1. MgGeP2 (P3m1): PBEsol energy of formation -0.14 eV/atom
2. KF (Fm-3m): LDA volume 17.2 Å³/atom; vs measured: volume = 19.11 Å³/atom (diffraction)
3. orthorhombic InBr (Cmcm), on the lattice of InI: PBEsol mean distance to the nearest neighbour 2.971 Å, mean distance from the Br site to its 5 nearest neighbours 3.285 Å
4. tetragonal ordered In0.5Ga0.5N (P-4m2), -2% biaxial strain in the (110) plane: PBE calculated smallest direct gap 0.195 eV; vs measured: In0.5Ga0.5N (alloy, wurtzite, P63mc): band gap = 1.75 eV (film, 295 K, optical absorption)
5. CuAg3I4 (P-43m): PBEsol calculated band gap 1.06 eV
6. L21 ScCu2Ga: PBEsol density of states within about 0.2 eV of the Fermi level 0.336 states/eV per atom, mean Fermi velocity 6.147 10⁵ m/s, shear modulus (Hill average) 43.33 GPa, Young's modulus (Hill average) 116.0 GPa, elastic constant C11 151.4 GPa, elastic constant C12 104.1 GPa
7. rhombohedral Ba2AsCl (R-3m): PBEsol (remark: doubtful) static permittivity 17.4
8. tetragonal HfRuNiSi2 (I-4m2): PBEsol density of states within about 0.2 eV of the Fermi level 0.449 states/eV per atom, shear modulus (Hill average) 96.49 GPa, Young's modulus (Hill average) 249.9 GPa, elastic constant C11 297.6 GPa, elastic constant C12 155.8 GPa, elastic constant C13 142.3 GPa